Simulation summary

Within HSE06@PBE, GaAlO₃ (No. 146) is found to have a computed electronic band gap of 5.3 eV. When GaAlO3 (alloy, R-3c) is measured, the band gap is 6.45 eV (film, XPS energy-loss onset).

Fe3Si (Fm-3m) (on the lattice of Fe3Al) was studied in SevenNet-0 (machine-learned potential), where its lowest ω_opt(Γ) (< 0 if imaginary) equals 168.6 1/cm.